DFT results

baddeleyite-type titania, (100) slab, 9.4 Å slab by HSEsol → calculated band gap 3.76 eV; vs measured: bulk TiO2 (phase not stated): band gap 3.0 eV (bulk)
trigonal ZrS₂ (zirconium(IV) sulfide) (P3̄m1), 2D sheet, 2 monolayers by DFT-LDA → ionization energy 6.46 eV; vs measured: ZrS2 (P-3m1): ionisation energy 6.9 eV (single crystal, (001) face, photoemission threshold)